PBEsol gives Co3TaTi2 (space group Cm) ([001] axis strained uniaxially by -0.8%) a density of states N(E) averaged over approximately EF ± 0.4 eV of 0.991 states/eV per atom, a strain energy of 0.282 meV atom⁻¹ and a uniaxial tensile stress (negative in compression) of -0.815 GPa. HSE06@PBE gives CdSSe2Zn2 (space group Cm) ([100] axis strained uniaxially by -0.5%) a calculated band gap of 1.89 eV. PBEsol gives BiTi3 (space group P6_3/mmc) a volumetric mass density of 8.137 g/cc, an average distance from each atom to its closest neighbor of 2.849 Å, a unit-cell parameter a of 5.909 Å, a c-axis lattice parameter of 4.759 Å and a mean Bi-site bond distance (CN = 12) of 2.966 Å. r2SCAN gives MgSeO4 (space group Cmcm) a mean atomic volume of 12.1 Å³/atom. PBE gives NiS2Se2Ti2 (space group Cm) ([100] axis strained uniaxially by -2%) a calculated band gap of 0.00 eV. PBEsol predicts that CdPb3Te4 (space group Pm-3m) (+2.4% biaxial strain parallel to (001), zero out-of-plane strain) has an average distance from each atom to its closest neighbor of 3.170 Å, a shortest Cd–X distance (X in the first shell) of 3.170 Å and a largest Cd–ligand distance in the first coordination shell of 3.246 Å. Experiment gives GeO4Zr (I41/a) a bulk modulus of 238 GPa. MACE-MPA-0+D3(BJ) (machine-learned potential) gives GeO4Zr (space group P-42_1m) a bulk modulus K of 190 GPa. Measurements on O4SiZr (I41/amd) find a volume of 10.99 Å³/atom (diffraction). MACE-MPA-0+D3(BJ) (machine-learned potential) predicts that O4SiZr (space group F-43m) has a mean atomic volume of 24.0 Å³/atom. LDA+U gives AuO7SbV2 (space group C2) (under biaxial strain of -1.5% in the (001) plane) (remark: doubtful) a harmonic mean of the directional hole effective masses of 1.661 m_e. HSEsol gives GeHfO4 (space group Cmmm) a calculated direct band gap of 3.198 eV. optB88-vdW gives W4S5Se3 (space group P3m1) (remark: doubtful: it includes the strain energy of another functional's geometry) a formation energy per atom of -0.81 eV/atom. PBEsol gives Al4As3Sb (space group P3m1) an average electron effective mass of 0.14 m_e. PET-MAD-S 1.6 (machine-learned potential) predicts that LiNPb (space group P4_2/mmc) (at 3 GPa) (remark: without LO-TO splitting) has a highest phonon wavenumber at q = 0 (without LO–TO splitting) of 791 1/cm. SevenNet-0 (machine-learned potential) gives AgLiO (space group P-42m) a VRH shear modulus G of 3.73 GPa, a VRH Young's modulus of 10.93 GPa, a C11 of 53.22 GPa, a C12 of 50.54 GPa, a C13 of 47.00 GPa and a C33 of 50.47 GPa. mBJ predicts that HfO6Pb2Ti (space group P4/mmm) has a calculated direct band gap of 3.081 eV. PBEsol gives N2RuZr (space group P-3m1) a volumetric mass density of 8.496 g/cc, an average distance from each atom to its closest neighbor of 2.184 Å, a unit-cell parameter a of 3.005 Å, a c-axis lattice parameter of 5.505 Å and a mean Ru-site bond distance (CN = 6) of 2.153 Å. PBEsol gives Mo2NSi (space group P4/mmm) a mean atomic volume of 12.6 Å³/atom. MACE-MPA-0 (machine-learned potential) gives CoMnSb4 (space group P2/m) ([100] axis strained uniaxially by +2%) a strain energy of 2.007 meV atom⁻¹ and a uniaxial tensile stress (negative in compression) of 1.579 GPa. rigid-ion Morse (force field) predicts that Ba3O9Ti2Zr (space group Cmm2) (under biaxial strain of +1.6% in the (100) plane) (remark: doubtful) has a strain energy of 7.147 meV atom⁻¹ and an average in-plane normal stress (+ tensile, − compressive) of 5.191 GPa. r2SCAN predicts that zircon-type O4TmV ([110] axis strained uniaxially by +2%) (remark: doubtful) has a harmonic mean of the directional hole effective masses of 7.955 m_e. EAM (force field) predicts that AlCu (space group R-3m) (+1.5% uniaxial strain along [0001], other dimensions held) has a strain energy of 2.115 meV atom⁻¹ and a uniaxial tensile stress (negative in compression) of 3.438 GPa. PBEsol gives PbSeSnTe (space group P4/mmm) ([110] axis strained uniaxially by -2%) a mean atomic volume of 29.5 Å³/atom. PBEsol predicts that NbO5V (space group Cm) (at 16 GPa) has a harmonic mean of the directional hole effective masses of 1.776 m_e. PBEsol predicts that NiCu3Al4 (space group P4/mmm) (-1.5% biaxial strain in the (110) plane) has a strain perpendicular to the (110) plane of 1.347 %.